First-principles data

Zn2Si2BiAs3 in C2, #5 by HSE06 -> calculated energy band gap 1.08 eV
Pb2Ti3O8 in C2/m by r2SCANh -> calculated energy band gap 2.82 eV
zircon-type TmVO4 by DD-r2SCANH (remark: 4f levels left out) -> calculated energy band gap 5.51 eV [experimental value: band gap = 3.7 eV (optical measurement)]
Sc6WO12 in R-3 by HSE06 -> calculated energy band gap 4.79 eV
MgGe2O5 in Pbam, #55 by HSE06 -> calculated energy band gap 4.81 eV
PbBeGeO4 in P6_3, #173 by HSE06 -> calculated energy band gap 5.20 eV
PdSi64 in P-43m by r2SCAN -> calculated energy band gap 0.73 eV
gallium telluride Ga2Te5 in I4/m, #87 by HSE06 -> calculated energy band gap 1.51 eV [experimental value: Ga2Te5 (I4/m): smallest direct gap = 1.36 eV (film, optical absorption corrected for scattering)]
Hf2IrGe in P21/m by r2SCAN -> calculated energy band gap 0.00 eV
zinc-blende GaN in F-43m by DD-r2SCANH with spin-orbit coupling -> calculated energy band gap 3.53 eV [experimental value: band gap = 3.23 eV (zincblende, direct, modulated photoreflectance)]
TiP3O9 in Cc, #9 by r2SCAN -> calculated energy band gap 0.85 eV
ordered Ga0.75Al0.25N in Pm, #6 by G0W0 with spin-orbit coupling -> calculated energy band gap 4.13 eV [experimental value: Ga0.75Al0.25N (alloy, P63mc): band gap = 3.95 eV (film, 106 nm, 300 K, spectroscopic ellipsometry)]